{"compound": "tetragonal Rb2NbSeCl5", "space_group": "I4mm, No. 107", "system": "at p = 6 GPa", "method": "optB88-vdW", "volume [Å³ per atom]": 23.7}
{"compound": "tetragonal CuTi2P3", "space_group": "P-4m2, No. 115", "method": "WC", "density of states within about 0.4 eV of the Fermi level [states/eV per atom]": 0.506}
{"compound": "trigonal Al8P4As3Sb", "space_group": "P3m1, No. 156", "system": "-0.75% uniaxial strain parallel to [11-20]", "method": "r²SCAN", "volume [Å³ per atom]": 22.3}
{"compound": "A15 Zr3Sn", "method": "MS-B86bl", "density of states within about 0.4 eV of the Fermi level [states/eV per atom]": 1.250}
{"compound": "monoclinic GaAlS3", "space_group": "Cc, No. 9", "method": "HSE", "theoretical band gap [eV]": 3.36}
{"compound": "monoclinic Mo2WRu3Ni6", "space_group": "C2/m, No. 12", "system": "-2.4% equibiaxial strain in (001)", "method": "HSE", "density of states within about 0.4 eV of the Fermi level [states/eV per atom]": 0.530, "energy relative to the unstrained cell [meV/atom]": 27.03, "mean in-plane stress, positive in tension [GPa]": -15.40}
{"compound": "tetragonal Fe5Ni", "space_group": "P4/mmm, No. 123", "method": "HISS", "remark": "not the ground state; doubtful: the run may have ended in a false, metastable or unconverged electronic or spin state; without LO-TO splitting", "highest zone-center phonon frequency [cm⁻¹]": 283}
{"compound": "MnNi7", "space_group": "Fm-3m", "method": "MEAM (force field)", "remark": "without LO-TO splitting", "highest zone-center phonon frequency [cm⁻¹]": 328}
{"compound": "hexagonal ZrTaNb4N6", "space_group": "P-6m2, No. 187", "method": "GGA-PBEsol", "elastic constant C33 [GPa]": 656.0, "elastic constant C44 [GPa]": 190.5, "Poisson's ratio (Hill average)": 0.247, "longitudinal speed of sound in a polycrystal [km/s]": 7.948, "transverse speed of sound in a polycrystal [km/s]": 4.608, "elastic Debye temperature [K]": 692.5}
{"compound": "orthorhombic Hf2P2TeSe", "space_group": "Imm2, No. 44", "method": "LDA", "remark": "doubtful: it includes the strain energy of another functional's geometry", "formation energy [eV per atom]": -1.02}
{"compound": "tetragonal Be2SnSiP4", "space_group": "I-4, No. 82", "method": "PBEsol on HSE06 bands+SOC", "electron mobility at 300 K (mean over directions) [cm²/(V s)]": 528.4, "electron mobility at 300 K (in the basal plane) [cm²/(V s)]": 643.9, "electron mobility at 300 K (along c) [cm²/(V s)]": 297.5, "hole mobility at 300 K (mean over directions) [cm²/(V s)]": 456.2, "hole mobility at 300 K (in the basal plane) [cm²/(V s)]": 464.3, "hole mobility at 300 K (along c) [cm²/(V s)]": 440.0}
{"compound": "tetragonal VNi6Cd", "space_group": "P4/mmm, No. 123", "method": "PET-OMat-S (machine-learned potential)", "remark": "without LO-TO splitting", "highest zone-center phonon frequency [cm⁻¹]": 285}
{"compound": "orthorhombic SrAlGaPo4", "space_group": "I222, No. 23", "method": "HSE", "theoretical smallest direct gap [eV]": 1.262}
{"compound": "tetragonal BaLaS2F", "space_group": "P4/nmm, No. 129", "method": "optPBE-vdW", "theoretical band gap [eV]": 0.66}
{"compound": "Hf2TiS2Se4", "space_group": "P-3m1", "method": "rVV10", "formation energy [eV per atom]": -1.29}
{"compound": "monoclinic SnPtS2Se2", "space_group": "C2/m, No. 12", "method": "r2SCAN+D3(BJ)", "remark": "doubtful", "mean electron effective mass [electron masses]": 0.49}
{"compound": "trigonal In3AlP2Sb2", "space_group": "P3m1, No. 156", "method": "MS-PBEl", "volume [Å³ per atom]": 29.3}
{"compound": "monoclinic Rb2Li2SiO4", "space_group": "C2/m, No. 12", "method": "SCAN", "mean electron effective mass [electron masses]": 0.39}
{"compound": "trigonal MgCd2Zn3S6", "space_group": "P3m1, No. 156", "method": "DSH", "theoretical smallest direct gap [eV]": 3.323}
{"compound": "monoclinic BaSrCa3Te5", "space_group": "Cm, No. 8", "method": "rev-vdW-DF2", "remark": "doubtful: it includes the strain energy of another functional's geometry", "formation energy [eV per atom]": -1.71}
{"compound": "orthorhombic Nb3CuAu2Zn6", "space_group": "Cmmm, No. 65", "system": "-1.2% uniaxial strain parallel to [010]", "method": "HISS+SOC", "theoretical band gap [eV]": 0.00}
{"compound": "cubic V", "space_group": "Im-3m, No. 229", "system": "-1.5% uniaxial strain parallel to [111]", "lab value": "unstrained V (Im-3m): volume 13.83 Å³/atom (diffraction)", "method": "r2SCAN+rVV10", "volume [Å³ per atom]": 13.2}
{"compound": "orthorhombic AlS", "space_group": "Pnnm, No. 58", "method": "MS0", "theoretical smallest direct gap [eV]": 2.503}
{"compound": "orthorhombic SrZnInAl2", "space_group": "Imm2, No. 44", "method": "optB86b-vdW", "remark": "doubtful: it includes the strain energy of another functional's geometry", "formation energy [eV per atom]": -0.30}
{"compound": "TiIrAl4", "space_group": "Cmmm", "method": "SevenNet-l3i5 (machine-learned potential)", "shear modulus (Hill average) [GPa]": 44.54, "Young's modulus (Hill average) [GPa]": 117.3, "Poisson's ratio (Hill average)": 0.317, "longitudinal speed of sound in a polycrystal [km/s]": 5.587, "transverse speed of sound in a polycrystal [km/s]": 2.893, "elastic Debye temperature [K]": 367.2}
{"compound": "VPd2Zn", "space_group": "P4/mmm", "method": "HSE", "volume [Å³ per atom]": 13.9}
{"compound": "fluorite-type CoSi2", "space_group": "Fm-3m, No. 225", "system": "under biaxial strain of +3% in the (110) plane, other dimensions fixed", "method": "LDA", "density of states within about 0.2 eV of the Fermi level [states/eV per atom]": 0.367, "mean Fermi velocity [10⁵ m/s]": 7.086, "energy relative to the unstrained cell [meV/atom]": 29.47, "mean in-plane stress, positive in tension [GPa]": 11.82}
{"compound": "Ba2HFCl2", "space_group": "P-4m2", "system": "on the lattice of Sr2HFCl2", "method": "HSE", "theoretical smallest direct gap [eV]": 4.755}
{"compound": "tetragonal ZrNi2P2", "space_group": "I4/mmm, No. 139", "method": "MACE-MPA-0 (machine-learned potential)", "formation energy [eV per atom]": -0.86}
{"compound": "Cs2SrSnCl6", "space_group": "Fm-3m", "method": "vdW-DF-cx", "remark": "doubtful: it includes the strain energy of another functional's geometry", "formation energy [eV per atom]": -2.21}
{"compound": "Cs2GaScO4", "space_group": "P2/m", "method": "GGA-PBEsol", "bulk modulus [GPa]": 105}
{"compound": "cubic Sc3GaN", "space_group": "Pm-3m, No. 221", "method": "GGA-PBEsol", "resistivity at 300 K [μΩ cm]": 20.1}